Simulation summary

When ordered CaHf0.5Zr0.5O3 in P4/mmm is calculated with DFT (LDA) (remark: doubtful), the hole mass (harmonic mean over directions) is 1.232 m_e.
We ran DFT (PBEsol) on wurtzite BeSe (+3% biaxial strain in the (0001) plane, other dimensions held) and found that its mean distance to the nearest neighbour is 2.250 Å, its shortest distance from Be to its first shell of neighbours is 2.250 Å and its longest distance from Be to its first shell of neighbours is 2.274 Å.
We ran DFT (PBEsol) on Ba2TiSnO6 in P4/mmm (-1% biaxial strain in the (110) plane) and found that its computed smallest direct gap is 2.938 eV.
When Hg2SeTe in P3m1 (on the lattice of Cd2SeTe) is calculated with DFT (LDA) (remark: doubtful), the shear modulus (Hill average) is 11.62 GPa, the Young's modulus (Hill average) is 32.71 GPa, the elastic constant C11 is 74.43 GPa, the elastic constant C12 is 55.93 GPa, the elastic constant C13 is 44.80 GPa and the elastic constant C33 is 92.01 GPa.
When AuSi2N3 in Cmc21 (+2.4% biaxial strain in the (100) plane) is calculated with DFT (PBEsol), the energy relative to the unstrained cell is 11.27 meV/atom and the mean in-plane stress, positive in tension is 7.170 GPa.
When KLaHfScO6 in F-43m is calculated with DFT (PBEsol), the density is 6.067 g/cm³, the mean distance to the nearest neighbour is 2.207 Å, the lattice constant a is 8.166 Å and the mean distance from the Sc site to its 6 nearest neighbours is 2.048 Å.
When ZrWC2 in P4/mmm (on the lattice of ZrTaC2) is calculated with DFT (PBEsol), the bulk modulus is 259 GPa.
When CuP2 in P21/c is calculated with DFT (PBEsol) (remark: doubtful), the hole mass (harmonic mean over directions) is 0.449 m_e.
We ran MACE-MPA-0 (machine-learned potential) on TiSiC2 in P3m1 (-0.8% biaxial strain in the (11-20) plane) and found that its volume is 11.6 Å³/atom.
When Hg2Zn5S6Se in R3m (-2.25% biaxial strain in the (0001) plane) is calculated with Stillinger-Weber (force field), the volume is 21.1 Å³/atom.
We ran DFT (r2SCAN) on In4GaAlSb6 in P3m1 (remark: without LO-TO splitting) and found that its highest zone-center phonon is 309 cm-1.
When CuZr in Pm-3m (-3% biaxial strain in the (111) plane) is calculated with DFT (PBEsol), the volume is 16.4 Å³/atom.
We ran PET-OMat-S (machine-learned potential) on WCrGa8 in C2/m and found that its shear modulus (Hill average) is 36.80 GPa and its Young's modulus (Hill average) is 98.80 GPa.
When 2H-CuScO2 in P63/mmc (-2% biaxial strain in the (0001) plane) is calculated with DFT (PBEsol), the energy relative to the unstrained cell is 8.436 meV/atom.
When ZrTiGeSi3 in C2 is calculated with DFT (PBE), the volume is 15.9 Å³/atom.
In experiments on W0.5Mo0.5S2 (alloy, P63/mmc), the smallest direct gap is 1.85 eV (photoluminescence). When ordered W0.5Mo0.5S2 in P-3m1 is calculated with DFT (r2SCAN), the computed smallest direct gap is 1.621 eV.
In the lab, SiC (P63mc) shows a density of 3.2 g/cm³ (4H) and a = 3.08 Å (4H, may contain about 1 at% Al, X-ray diffraction). When 4H-SiC (started as P63mc) is calculated with rev-vdW-DF2, the density is 3.187 g/cm³, the mean distance to the nearest neighbour is 1.891 Å, the lattice constant a is 3.089 Å, the lattice constant c is 10.12 Å and the shortest distance from Si to another atom is 1.890 Å.
When ordered Sc0.75In0.25N in Cmmm is calculated with PBEsol0, the computed band gap is 2.47 eV.
We ran PET-OMAD-S (machine-learned potential) on Re3N2S3 in P-62m and found that its lowest optical phonon at the zone centre (negative if imaginary) is -143.3 cm⁻¹.
We ran DFT (PBEsol) on a sheet of ZrSnSe3Te (-1.5% biaxial strain in its plane) (remark: without LO-TO splitting) and found that its highest zone-center phonon is 251 cm-1.
When TaMoS4 in P-6m2 is calculated with rev-vdW-DF2, the formation energy is -1.10 eV/atom.
When Gd3CSb in Pm-3m (+6.75% shear strain between [110] and [001]) is calculated with DFT (PBE), the mean distance to the nearest neighbour is 2.653 Å, the shortest distance from Sb to its first shell of neighbours is 3.404 Å and the longest distance from Sb to its first shell of neighbours is 3.570 Å.
Experimentally, CaZn2Sb2 (P-3m1) has a volume of 25.50 Å³/atom (diffraction). When CaZn2Sb2 in P-3m1 is calculated with DFT (LDA), the volume is 23.9 Å³/atom.
We ran DFT (PBEsol) on WZrSe3Te in P3m1 (on the lattice of WMoSe3Te) and found that its density of states within about 0.2 eV of the Fermi level is 0.387 states/eV per atom.